Q: What does r²SCAN+U give for RbCoF₄ (P6̄2m)?
A: The largest atomic magnetic moment is 3.07 μ_B, the saturation magnetic polarisation Js is 0.00 T and the energy gain of the FM state over the most stable alternative spin configuration is -95 meV per magnetic atom.

Task: estimate the DFT-HSE06 result for mercury tungstate (I4₁/a).
Answer: computed bandgap 3.50 eV

Task: estimate the r²SCAN+rVV10 result for NaBeP (P6₃/mmc).
Answer: density ρ 2.06 g/cm3, energy above the convex hull of competing phases -112 meV/atom and cohesive energy 3.44 eV per atom

In experiments on Li2CO3 (C2/c), the optical gap is 7.5 eV (roughly, between 7.1 and 7.6 eV by the onset's assumed shape, at 295 K, by reflection electron energy loss spectroscopy).
Task: estimate the DD-r²SCANH result for zabuyelite (lithium carbonate).
Answer: computed bandgap 10.40 eV

Task: estimate the r²SCAN+U+rVV10 result for CuVBr4 (P-1).
Answer: computed lowest direct bandgap 0.11 eV

Q: What does rev-vdW-DF2 give for ThSeBr₂ (C2/m)?
A: The magnetization M is 0.00 Bohr magnetons per atom.

Q: What does DFT-r2SCAN give for Ag3AsI6 (R3)?
A: The ΔEf is -0.24 eV per atom.

Q: What does r²SCAN+rVV10 give for HgTl₂S (R3̄m) (NM calculation)?
A: The shear modulus G is 8 GPa and the Young's modulus is 20 GPa.

Q: What does DFT-HSE06 give for sodium zinc orthosilicate (I4̄)?
A: The magnetization M is 0.00 Bohr magnetons per atom.

Q: What does r²SCAN+U give for V₂SiO₇ (P4₂/m)?
A: The ΔEf is -2.47 eV per atom.

Task: estimate the DFT-PBE result for BaBeNH (Pmc2₁).
Answer: magnetization M 0.00 Bohr magnetons per atom

Q: What does DFT-PBE give for LiTaW₂B₆ (P1̄)?
A: The magnetization M is 0.00 Bohr magnetons per atom.

Task: estimate the DFT-r2SCAN result for AcRu2As2 (I4/mmm).
Answer: density ρ 9.52 g/cm3, energy above the convex hull of competing phases 12 meV/atom, cohesive energy 5.21 eV per atom and DOS(EF) 0.61 per eV per atom

Q: What does DFT-HSE06 give for Cm₃BO₆ (Cmc2₁)?
A: The computed bandgap is 4.81 eV.

Task: estimate the r²SCAN+U result for Rb₂CaCrF₆ (I4₁md).
Answer: magnetization M 0.40 Bohr magnetons per atom

Q: What does DFT-PBE give for Ac₂GeCl₂ (P3̄m1)?
A: The computed lowest direct bandgap is 0.60 eV.